DFT results

1. Au$_7$Ga in Fm$\bar{3}$m, #225: DFT (r2SCAN) near-Fermi-level density of states (DOS, window half-width ≈ 0.2 eV) 0.301 states/eV per atom
2. Al$_3$Ni$_2$Ru in P$\bar{3}$m1, #164: DFT (PBEsol) calculated E$_{gap}$ 0.0 eV
3. 3R-Se$_2$W, +0.5% biaxial strain in the (0001) plane: PET-OMAD-S+D3(BJ) (machine-learned potential) average volume per atom 19 Å3/atom [experiment: unstrained Se2W (P63/mmc): volume = 20.26 Å³/atom (diffraction)]
4. Pb5Se4Te in R-3m: DFT (PBEsol) (remark: without LO-TO splitting) highest-frequency Γ mode without LO–TO splitting 145 cm⁻¹